We ran PBE+D3(BJ)-ATM on TlGaSSe (space group P3m1) and found that its computed E_gap is 0.00 eV.

We ran LDA on rhombohedral Sn5C4Ge (space group R3m) (5 GPa) and found that its computed E_gap is 0.00 eV.

In the lab, ScI3O9 (P63) shows a band gap of 4.52 eV (UV-vis-NIR optical absorption edge). When hexagonal ScI3O9 (space group P63) is calculated with GGA-PBEsol, the computed E_gap is 3.27 eV.

Experimentally, Mn2P (P-62m) has a band gap of 0 eV (a metal, no gap). When Mn2P (space group P-62m) (spins ferromagnetic) is calculated with r²SCAN, the computed E_gap is 0.00 eV.

When Ba3ZrHf2O9 (space group P4/mmm) (on the lattice of Ba3ZrTi2O9) is calculated with GGA-PBEsol, the computed E_gap is 3.41 eV.

We ran GW (G₀W₀@LDA) on trigonal Mg2AsCl (space group P3m1) (+1.2% (0001) biaxial strain) and found that its computed E_gap is 2.05 eV.

We ran GLLB-SC on a nanosheet of PtZrSSe3 (both in-plane lattice constants changed by -0.75%) and found that its computed E_gap is 1.03 eV.

When rhombohedral Nb-Mo-Co-Ag compound Nb3Mo3CoAg (space group R3) (+1.5% (0001) biaxial strain) is calculated with r²SCAN, the computed E_gap is 0.00 eV.

We ran GGA-PBE on trigonal InGa2BN4 (space group P3m1) and found that its computed E_gap is 0.89 eV.

When C2SiN4 (space group Cc) (+1.5% shear strain between [010] and [001]) is calculated with HSE06@PBE (remark: doubtful: the k-points may have missed a band edge, or a crossing of bands), the computed E_gap is 2.92 eV.

Experimentally, unstrained InGaZnO4 (phase not stated) has a band gap of 3.4 eV. We ran RPBE on InGaZnO4 (space group R3m) (+0.75% biaxial strain in the (0001) plane) and found that its computed E_gap is 1.27 eV.

We ran PBEsol+D3(BJ) on cubic Cd4SeS3 (space group P-43m) and found that its computed E_gap is 0.76 eV.

When Si0.5Ge0.5 (alloy, amorphous) is measured, the optical gap is 1.43 eV (film, hydrogenated a-Si,Ge:H, about 50 at.% Ge, magnetron sputtered, Tauc plot). We ran r²SCAN on SiGe (space group C2/c) (at 0.5 GPa) and found that its computed E_gap is 0.72 eV.

We ran LDA on Al3V2As3 (space group R32) and found that its computed E_gap is 0.00 eV.

Measurements on unstrained Ta2O5 (phase not stated) find a band gap of 3.9 eV. When orthorhombic tantalum pentoxide (space group Cmmm) (uniaxial [010] strain of +2%) is calculated with GGA-PBE, the computed E_gap is 2.23 eV.

When ferruccite (NaBF4) (space group Cmcm) is calculated with LDA, the computed E_gap is 8.18 eV.

We ran r²SCAN on hexagonal Ta-Nb-Co-Cu compound TaNbCo3Cu3 (space group P-6m2) (+2.4% biaxial strain in (11-20), no Poisson relaxation) and found that its computed E_gap is 0.00 eV.

Experiment gives MnO2 (P42/mnm) a band gap of 0.26 eV (powder). When tetragonal manganese dioxide (space group P42nm) is calculated with r²SCAN (remark: doubtful), the computed E_gap is 1.04 eV.

Measurements on ZnTe (P63mc) find a band gap of 2.3 eV (nanostructure, micro-photoluminescence of single nanowires at room temperature). When wurtzite ZnTe (space group P63mc) (+1% biaxial strain in the (0001) plane, other dimensions held) is calculated with HSE06@PBE, the computed E_gap is 1.84 eV.

When tetragonal Fe-Pt-Au compound Fe6PtAu (space group P4/mmm) (uniaxial [110] strain of +1.5%) is calculated with GGA-PBEsol, the computed E_gap is 0.00 eV.

As measured, unstrained CuSbSe2 (Pnma) has a band gap of 1.09 eV. When příbramite (copper antimony diselenide) (space group Pnma) (+3% biaxial strain in (001), no Poisson relaxation) is calculated with HSE, the computed E_gap is 1.08 eV.

We ran GGA-PBEsol on orthorhombic FeTaO2Se2 (space group Cmmm) (remark: not the ground state) and found that its computed E_gap is 0.00 eV.

We ran rSCAN on BeLu2P2S (space group P-6m2) and found that its computed E_gap is 1.21 eV.

As measured, SnO2 (P42/mnm) has a band gap of 3.5 eV (rutile). We ran GW (G₀W₀@PBE) on rutile SnO2 (space group P42/mnm) and found that its computed E_gap is 2.28 eV.

When trigonal GaAlBSb3 (space group P3m1) is calculated with GGA-PBE, the computed E_gap is 0.00 eV.

In experiments on unstrained Cs2O (R-3m), the band gap is 2.0 eV (approximate). When anti-CdCl2-type cesium oxide (space group R-3m) (+1% (0001) biaxial strain) is calculated with AM05, the computed E_gap is 0.81 eV.

Experimentally, CaS (Fm-3m) has a band gap of 4.41 eV. When B3 calcium sulfide is calculated with HSE, the computed E_gap is 4.63 eV.

When trigonal W4S5Se3 (space group P3m1) is calculated with PBE0, the computed E_gap is 1.65 eV.

Experimentally, KCl (Fm-3m) has a band gap of 8.4 eV (direct). When B1 potassium chloride is calculated with GGA-PBE, the computed E_gap is 5.05 eV.

When beta-Ge3N4 (space group P63/m) is calculated with GGA-PBEsol, the computed E_gap is 2.09 eV.

When trigonal Hf2PtS4Se2 (space group P-3m1) is calculated with HSE06@PBE, the computed E_gap is 1.30 eV.

We ran PW91 on rocksalt hafnium carbide (+1% biaxial strain in (001), no Poisson relaxation) and found that its computed E_gap is 0.00 eV.